Computed values

monoclinic SiCl₃ (C2/m, monoclinic), applied [010]–[100] shear of +2.25%; LDA (remark: without LO-TO splitting); highest-frequency Γ mode without LO–TO splitting: 619 cm^-1
tetragonal Hf₃TaC₄ (P4/mmm, tetragonal); PBEsol (remark: without LO-TO splitting); highest-frequency Γ mode without LO–TO splitting: 666 cm^-1
cubic NiCu₂Al (F-43m, cubic), at 6 gigapascals; EAM (force field) (remark: without LO-TO splitting); highest-frequency Γ mode without LO–TO splitting: 307 cm^-1
Co3Ag3Al2 (Fmmm); MACE-MPA-0 (machine-learned potential) (remark: without LO-TO splitting); highest-frequency Γ mode without LO–TO splitting: 295 cm^-1
cadmoselite (CdSe); Stillinger-Weber (force field) (remark: without LO-TO splitting); highest-frequency Γ mode without LO–TO splitting: 260 cm^-1
As2S3, sheet, -2% uniaxial strain in its plane, at right angles to a shortest lattice vector; PBEsol (remark: without LO-TO splitting); highest-frequency Γ mode without LO–TO splitting: 399 cm^-1
Ba2Hf7Se16 (R-3); SevenNet-l3i5+D3(BJ) (machine-learned potential) (remark: without LO-TO splitting); highest-frequency Γ mode without LO–TO splitting: 235 cm^-1
WC-type NbN (P-6m2, hexagonal); PBE (remark: without LO-TO splitting); highest-frequency Γ mode without LO–TO splitting: 521 cm^-1
KCl; r²SCAN+D4 (remark: without LO-TO splitting); highest-frequency Γ mode without LO–TO splitting: 149 cm^-1; vs measured: highest zone-centre phonon = 145.4 cm⁻¹
orthorhombic SiGe (Pmna, orthorhombic), -3% equibiaxial strain in (001), other strain components zero; PBEsol (remark: without LO-TO splitting); highest-frequency Γ mode without LO–TO splitting: 525 cm^-1; vs measured: Si0.5Ge0.5 (diamond-type random alloy, Fd-3m): highest zone-centre phonon = 490 cm⁻¹ (film, 300 K, Raman scattering)
tetragonal NiCu₂Zn (P4/mmm, tetragonal); LDA (remark: without LO-TO splitting); highest-frequency Γ mode without LO–TO splitting: 274 cm^-1
rhombohedral MgGeN₂ (R3m, rhombohedral), at 15 gigapascals; PET-OMAD-S (machine-learned potential) (remark: without LO-TO splitting); highest-frequency Γ mode without LO–TO splitting: 879 cm^-1
monoclinic TiNb₂TaO₈ (Pm, monoclinic); SevenNet-0 (machine-learned potential) (remark: without LO-TO splitting); highest-frequency Γ mode without LO–TO splitting: 574 cm^-1
rhombohedral Al₂AsSb (R3m, rhombohedral), +0.75% (0001) biaxial strain; PET-OMat-S (machine-learned potential) (remark: without LO-TO splitting); highest-frequency Γ mode without LO–TO splitting: 346 cm^-1
rhombohedral Ga₃B₂P₅ (R3m, rhombohedral); PET-OMAD-S (machine-learned potential) (remark: without LO-TO splitting); highest-frequency Γ mode without LO–TO splitting: 713 cm^-1
rhombohedral SnSi₄C₅ (R3m, rhombohedral), at 6 gigapascals; GFN1-xTB (tight binding) (remark: without LO-TO splitting); highest-frequency Γ mode without LO–TO splitting: 913 cm^-1
α-CsCl (Pm-3m, cubic), +1.5% (111) biaxial strain; PBE (remark: without LO-TO splitting); highest-frequency Γ mode without LO–TO splitting: 82 cm^-1; vs measured: CsCl (Pm-3m): highest zone-centre phonon = 101 cm⁻¹ (film, far-infrared transmission)
orthorhombic SnSi₂Ge₃ (Imm2, orthorhombic); GFN1-xTB (tight binding) (remark: without LO-TO splitting); highest-frequency Γ mode without LO–TO splitting: 351 cm^-1
rhombohedral Mo₂RhNiAl₄ (R-3m, rhombohedral); MACE-MPA-0 (machine-learned potential) (remark: without LO-TO splitting); highest-frequency Γ mode without LO–TO splitting: 352 cm^-1
half-Heusler LiZnP; PBEsol (remark: without LO-TO splitting); highest-frequency Γ mode without LO–TO splitting: 378 cm^-1; vs measured: highest zone-centre phonon = 363 cm⁻¹ (Raman scattering)
TiO₂ (anatase), at 4 gigapascals; PBE (remark: without LO-TO splitting); highest-frequency Γ mode without LO–TO splitting: 618 cm^-1; vs measured: TiO2 (anatase, I41/amd) at ambient pressure: highest zone-centre phonon = 639 cm⁻¹ (powder, Raman)
cubic PdNi₃ (Fm-3m, cubic); MEAM (force field) (remark: without LO-TO splitting); highest-frequency Γ mode without LO–TO splitting: 276 cm^-1
rhombohedral NaLuSe₂ (R-3m, rhombohedral), constrained to the NaLuS₂ lattice; r2SCAN (remark: without LO-TO splitting); highest-frequency Γ mode without LO–TO splitting: 229 cm^-1
HfSi4C5 (I-4); MACE-MPA-0 (machine-learned potential) (remark: without LO-TO splitting); highest-frequency Γ mode without LO–TO splitting: 672 cm^-1